W2Se3Te, sheet, +0.8% biaxial strain in its plane by MACE-MPA-0 (machine-learned potential) → strain energy 1.856 meV atom⁻¹, avg. in-plane σ2D (tension > 0) 1.107 N/m
Sb2S in Cmce, at 2 GPa by LAK → DOS within ~0.4 eV of EF 0.431 states/eV per atom
double perovskite Ba2CaMoO6, -3% biaxial strain in the (001) plane by DFT (PBE) → average electron effective mass 0.88 m_0
InAl2GaS6 in R3, +3.6% biaxial strain in the (11-20) plane, other dimensions held by HSE06@PBE → calculated band gap 2.2 eV
monoclinic ordered Si0.5Ge2.5P4 in #6 by AM05 → volume per atom 23 Å^3/atom
rhombohedral Zn2Sn2C3 in #160, on the lattice of Zn2Ge2C3 by DFT (PBEsol) → average nearest-neighbor distance 1.997 Å, average distance from the Sn site to its 4 nearest neighbors 2.100 Å
rhombohedral ordered Al0.5Ga0.5F3 in #148, +2.25% biaxial strain in the (0001) plane by GW (G0W0 from PBE) → calculated band gap 10.0 eV
SnSi7C8 in R3m, +1.2% shear strain between [0001] and [1-100] by GFN1-xTB (tight binding) → orientationally averaged effective hole mass (harmonic average) 1.565 m_0
Zr2N2O in P21/m, -1.5% biaxial strain in the (001) plane by DFT (PBE) → strain energy 7.282 meV atom⁻¹, mean in-plane stress σ∥ (positive = tensile) -6.046 GPa
rock-salt CaO in #225 by PBE+D3(BJ) → volume per atom 14 Å^3/atom; vs measured: volume = 13.94 Å³/atom (298 K, diffraction)
monoclinic Cu3In5 in #6, -1.5% biaxial strain in the (001) plane by DFT (PBEsol) → DOS within ~0.2 eV of EF 0.351 states/eV per atom, strain energy 2.932 meV atom⁻¹, mean in-plane stress σ∥ (positive = tensile) -1.448 GPa
orthorhombic PbTiCSn in #25, at 2 GPa by r2SCAN meta-GGA (remark: doubtful) → mean carrier speed at the Fermi energy 4.424 10⁵ m/s